Calculated properties

r²SCAN with HSE06 band edges run on lithium metagermanate (Li₂GeO₃) (Cmc2₁), Al_Ge finished: transition level above valence band (+1/0) = 0.63 eV
HSE06 run on Ag₂FeO₄ (Fddd) finished: sizes of the largest moments within atomic spheres (Fe) = 3.85 μB, sizes of the largest moments within atomic spheres (Ag) = 0.37 μB
GW (G0W0@r²SCAN) run on Cu₂InAlSe₂S₂ (P1) finished: computed least direct gap = 1.74 eV, computed band gap with spin-orbit coupling = 1.73 eV, computed least direct gap with spin-orbit coupling = 1.73 eV
r²SCAN+rVV10 run on film of zinc orthostannate (001) [spinel (100)] on SrN₆(001) finished: work of separation = 0.73 J/m², interface dipole = -1.09 eV
r²SCAN run on AlPO4 (P21) finished: refractive indices for light polarised (at θ = 48° from z and φ = 180° from x) = 1.450, refractive indices for light polarised (at θ = 42° from z and φ = 0° from x) = 1.452, refractive indices for light polarised (along b) = 1.453; vs experiment: AlPO4 (P3221): refractive index = 1.5235 (at 589 nm, in the basal plane, mineralogical optical data)
r²SCAN+rVV10 run on BaSr₃Ir (P2₁) finished: quadrupole coupling size (Ir) = 171 MHz, highest NQR line (Ir) = 91.8 MHz
r²SCAN run on Ca₆Si₂N (Fm3̄m) finished: electrons per atom (filled shells, Si 3p) = 4.4, band centre from the valence band top (filled shells, Si 3p) = -1.09 eV, electrons per atom (filled shells, N 2p) = 4.9, band centre from the valence band top (filled shells, N 2p) = -2.78 eV
r²SCAN run on UOs₂ (Fd3̄m), 189Os nuclear gamma resonance (NGR) spectrum finished: quadrupole coupling (Os) = -17.32 mm/s, field gradient Vzz (Os) = -24.3 ×10²¹ V/m², field gradient's asymmetry (Os) = 0.00